Within PBE0, KZrSnF7 (Pmna) is found to have a computed energy band gap of 6.19 eV.
Bi3NbO8 (Pc) was studied in HSE06 hybrid DFT, where its computed energy band gap equals 2.27 eV.
Within HSE06 hybrid DFT, Mg$_{2}$Ga$_{2}$SeS$_{4}$ (P-3m1) is found to have a computed direct band gap of 1.22 eV.
Cu4HfTe4 (I-42m) was studied in r2SCAN meta-GGA (remark: without LO-TO splitting), where its maximum zone-center phonon frequency (no LO-TO splitting) equals 214 cm^-1.
the strontium gallium oxide Sr$_{5}$Ga$_{6}$O$_{14}$ (P2$_{1}$/c) was studied in HSE06 hybrid DFT, where its magnetic moment equals 0.00 μB/atom.
hexagonal tantalum disilicide was studied in anisotropic Eliashberg theory in r2SCAN, where its anisotropic Migdal–Eliashberg critical temperature T$_{c}$ calculated with r²SCAN equals 0.3 K. Measurements on it find a superconducting temperature of 0.35 K (on a single crystal).
Within phonons alone in r2SCAN, at 300 K, Heusler ScPd$_{2}$Al (Fm-3m) is found to have an electron mean free path λ at 300 K (r2SCAN, with any SOC correction) of 5.5 nm and a resistivity due to electron-phonon scattering at 300 K of 19.49 μΩ-cm.
Within r2SCAN meta-GGA, ThFe$_{2}$Al$_{10}$ intermetallic (Cmcm) is found to have a root mean square Fermi velocity of 3.47 10⁵ m/s, an intraband plasma frequency for a-axis polarisation of 1.77 eV, an ω$_{p}$,b of 2.20 eV and an ω$_{p}$,c of 2.13 eV.